Computed values

crystal  space group  system  measured  functional  remark  result
4H-tin(IV) sulfide  -  two-dimensional crystal, 1 layer  SnS2 (P-3m1): ionisation energy = 6.44 eV (single crystal, 300 K, slight surface contamination, possible band bending, XPS)  HSEsol  -  ionisation energy 7.39 eV
purple plague (AuAl2)  -  -  volume = 18.00 Å³/atom (diffraction)  SevenNet-l3i5 (machine-learned potential)  -  cell volume per atom 18.6 A^3/atom
GeBi2Se4  R3m, #160  -  -  HSE03  -  calculated Eg (direct) 0.432 eV
SbSn2  P2, #3  -  -  PET-OMAD-S (machine-learned potential)  -  cell volume per atom 27.3 A^3/atom
bcc Fe  Im-3m  (001) surface, 12.7 Å film  Fe (Im-3m): mean surface energy = 2 J/m²  DFT (r2SCAN)  doubtful: it includes the strain energy of another functional's geometry  surface energy σ 2.34 J/m^2
Hf3CN2  P21/m  -  -  DFT (r2SCAN)  -  formation enthalpy -1.78 eV per atom
SrFCl  P63/mmc  -  -  DFT (PBEsol)  -  a-axis lattice constant 4.119 Å; unit-cell parameter c 8.237 Å; crystallographic density Dx 3.898 g/cm^3; nearest-neighbor distance averaged over all atoms 2.634 Å; minimum nearest-neighbour distance 2.378 Å
cuprous nitride  Pm-3m, #221  P incorporated on the N sublattice, 1 in 8  -  DFT (PBEsol)  doubtful  energy of substitution 0.51 eV
SiC3  P-4m2  -  -  DFT (LDA)  -  highest zone-center phonon frequency of the computed cell 1076 cm⁻¹
hcp aluminium  P6_3/mmc, #194  -  Al (Fm-3m): volume = 16.60 Å³/atom (diffraction)  PET-OMat-S (machine-learned potential)  -  cell volume per atom 16.5 A^3/atom
zirconium(IV) chloride  P2/c, #13  -  -  PBE+D3(BJ)  -  average distance from Zr to its 6 nearest neighbors 2.501 Å
SrIn2  -  (10-10) surface slab, about 9 Å thick  -  DFT (PBE)  -  workfunction 3.93 eV